- Al<sub>4</sub>SiC<sub>4</sub> [#186], +1% [1-100] uniaxial strain: PET-OMat-S+D3(BJ) (machine-learned potential) lowest q = 0 optical phonon frequency ν<sub>opt</sub> (minus sign if imaginary) 80.42 cm^-1
- PbLaLiSeTe<sub>2</sub> [#63]: MACE-MPA-0 (machine-learned potential) mean atomic volume 30.7 Å³ per atom
- TiHfZn<sub>4</sub> [#216]: r2SCAN-L electronic density of states near the Fermi level (within about 0.2 eV) 0.453 states/eV per atom, spin polarization ratio near the Fermi energy 5.44 %
- MgTe [#136]: sX-LDA theoretical band gap 2.65 eV; vs measured: MgTe (F-43m): band gap 3.5 eV (quoted in the Experimental column of Table 1)
- CoCuSn<sub>2</sub> [#164]: HISS mean atomic volume 17.3 Å³ per atom
- chalcopyrite LiInTe<sub>2</sub>: HSE calculated density 4.715 g/cm^3, average nearest-neighbor distance 2.774 Å, length of lattice vector a 6.478 Å, c lattice constant 12.65 Å, mean separation ⟨d⟩ between lithium and its 4 closest neighbors 2.765 Å; vs measured: density 4.87 g/cm³ (tetragonal), a = 6.398, c = 12.46 Å (chalcopyrite)
- La<sub>4</sub>BiAsSb<sub>2</sub> [#10]: PET-OMAD-S (machine-learned potential) (remark: without LO-TO splitting) highest Γ-point phonon frequency 145 cm^-1
- MAX-phase Nb<sub>2</sub>GaC, under biaxial strain of +2.4% in the (10-10) plane, other dimensions fixed: CHGNet 0.3.0 (machine-learned potential) lowest q = 0 optical phonon frequency ν<sub>opt</sub> (minus sign if imaginary) 31.85 cm^-1
- 3R-MoTe2 [R3m]: HSE theoretical E<sub>g</sub>^dir 1.547 eV; vs measured: MoTe2 (P63/mmc): smallest direct gap 1.06 eV (spectroscopic ellipsometry)
- MgSbS<sub>2</sub>Br [#12]: GGA-PBEsol static dielectric constant ε<sub>0</sub> 24.2
- NiCdGa [#38]: r²SCAN calculated density 7.866 g/cm^3, average nearest-neighbor distance 2.522 Å, length of lattice vector a 4.257 Å, b 5.542 Å, c lattice constant 8.620 Å, average Cd-site bond length (10 nearest neighbors) 2.811 Å
- CdIn2SiO6 [R-3]: PET-MAD-S 1.6 (machine-learned potential) shear modulus (VRH average) 77.98 GPa, VRH Young's modulus 202.1 GPa, c<sub>11</sub> 327.6 GPa, c<sub>12</sub> 145.9 GPa, c<sub>13</sub> 72.69 GPa, c<sub>33</sub> 271.2 GPa